formula	space group	system	theory	remark	electron affinity χ [eV]	experiment
rhombohedral GeBi2Te4	R-3m	sheet, number of layers: 1	LDA	-	4.30	-
stishovite (SiO2)	P42/mnm	(001) surface, 8.1 Å film	HSE06@PBE	-	3.83	SiO2 (amorphous): electron affinity 0.9 eV (300 K, approximate)
monoclinic HfZrS4	C2/m	sheet, number of layers: 1	optB88-vdW	-	5.52	-
orthorhombic Mg2CdZn2Te5 (010)	Imm2	t_film = 8.9 Å	HSE06	-	3.24	-
indium antimonide (InSb)	-	(110) surface plane, t_film = 7.0 Å	HSE06+D3(BJ)	-	4.11	electron affinity 4.59 eV (single crystal, (110) face, photoelectric threshold minus gap)
wurtzite SiGe (10-10)	P63mc	10.1 Å slab, dangling bonds saturated with H	AM05	-	3.37	-
carbon (C)	-	P on a lattice site (P_C) in a sheet, sublattice concentration 1/32	PBEsol	-	4.29	-
beta-silicon nitride (0001)	-	t_film = 5.9 Å	PBE	-	3.95	Si3N4 (amorphous): electron affinity 2.1 eV
CdGeBr6	R3	sheet, 2 layers	r²SCAN+D3(BJ)	-	5.42	-
trigonal CdZn3O4 (11-20)	P3m1	t_film = 4.9 Å	PBEsol	-	4.61	-
Mg2Si	Fm-3m	(111) surface, 14.6 Å film	PBEsol	-	2.95	-
alpha-tin monoxide	-	sheet, number of layers: 1	rev-vdW-DF2	-	2.57	SnO (P4/nmm): electron affinity 3.8 eV (printed film about 4 nm thick, UPS)
wurtzite ZnSe	P63mc	(11-20) surface, 6.1 Å film	LDA	-	3.61	ZnSe (F-43m): electron affinity 4.09 eV (300 K)
beta-gallium oxide (100)	C2/m	t_film = 6.0 Å	PBE	-	4.74	electron affinity 4 eV (single crystal, (100) face, photoemission spectroscopy)
tetragonal MgCdSe2 (110)	I-42d	t_film = 12.7 Å	PBEsol	-	4.17	-
rutile-type calcium bromide (001)	-	t_film = 4.4 Å	PBE	-	2.60	-
KF	Fm-3m	(001) surface, 8.1 Å film	TPSS	-	0.66	-
rhombohedral InSbSeTe2	R3m	sheet, number of layers: 1	vdW-DF-C09	doubtful	4.26	-
trigonal GaAl5N6 (10-10)	P31m	t_film = 4.7 Å	WC	-	3.45	-
Ga2SeS	P63mc	sheet, 2 layers	r²SCAN+rVV10	doubtful	3.62	-
monoclinic Cd3ZnTe4 (010)	Cm	t_film = 4.5 Å	r2SCAN	-	2.96	-
monoclinic Ti2S3Se	Cm	sheet, number of layers: 1	PBE+D3(BJ)	-	5.85	-
Si3H	-	sheet	PBE	-	3.71	-
InSb3S3Te3	-	sheet	revPBE	doubtful	4.72	-